First-principles data

UIr2Ge2 in I4/mmm, ε_biax = +3% in the (001) plane, all other strains zero by HSE06 hybrid DFT (remark: not the ground state; doubtful) => strain energy E_s 34.73 meV atom⁻¹, mean in-plane stress σ_∥ (positive = tensile) 9.637 GPa
Co3Ge2 in R-3m by v2-sregTM => theoretical bandgap energy 0.00 eV
Fe2Mo in P63/mmc by DFT (PBEsol) (remark: doubtful) => volume 11.7 Å³ per atom
AgHoO2 in R-3m, lattice fixed to that of NaHoO2 by DFT (PBEsol) => highest spin magnetic moment among all atomic sites 3.822 Bohr magnetons
Ni3AuSn2 in P6/mmm by PET-OMat-S (machine-learned potential) => volume 17.1 Å³ per atom
Hf5Mn4Fe in P4/mmm by r2SCAN meta-GGA (remark: doubtful) => wavenumber of the lowest-lying optical phonon at the Brillouin zone centre (negative if imaginary) 39.99 cm⁻¹
CS2 in P42/mnm, ε_biax = +2.25% in the (001) plane, all other strains zero by vdW-DF => electron band mass 1.77 m0
1T-TaSe2 in P-3m1 by rev-vdW-DF2 => volume 21.8 Å³ per atom [lab value: TaSe2 (P63/mmc): volume = 21.67 Å³/atom (diffraction)]
B3P2As in P3m1 by evGW0@PBEsol => theoretical bandgap energy 1.83 eV
tetragonal BaTiO3, uniaxial strain ∥ [110]: +1.2% by DFT (PBEsol) => volume 12.7 Å³ per atom [lab value: unstrained BaTiO3 (P4mm): volume = 12.86 Å³/atom (diffraction)]
C2N2 in Pbca, at 1 GPa by r²SCAN+D3(BJ) => electron band mass 1.80 m0
TiPSe in Immm by AM05 => DOS near E_F (about ±0.2 eV) 0.145 states/eV per atom
Pd2Si3 in P-4c2 by DFT (PBEsol) => heat of formation -0.25 eV/atom
BaSrO4 in C2/m by evGW@r²SCAN => energy at which optical absorption first reaches 10 per micrometre 7.247 eV, reflectance R at λ = 589 nm 7.335 %, index of refraction at 589 nm 1.743, k at 589 nm 0.000, index of refraction at 193 nm 1.953, k at 193 nm 0.000
Pt3Fe4 in I4/mmm by PBEsol+DMFT => largest paramagnetic-state d-shell local moment at long times 2.392 Bohr magnetons, instantaneous d-shell moment (maximum over sites) 2.686 Bohr magnetons
MgTiN2 in R-3m by LDA (VWN) (remark: doubtful: the gap is so narrow that the bands may be inverted) => harmonic average of the effective mass of holes over crystal directions 0.377 m0